* rutile TiO2: r²SCAN cell volume per atom 10.5 Å^3/atom; vs lab value: volume = 10.38 Å³/atom (diffraction)
* trigonal BiCuPtBa2Sb [P3m1, trigonal], 2 + 2 superlattice: r²SCAN cell volume per atom 30.5 Å^3/atom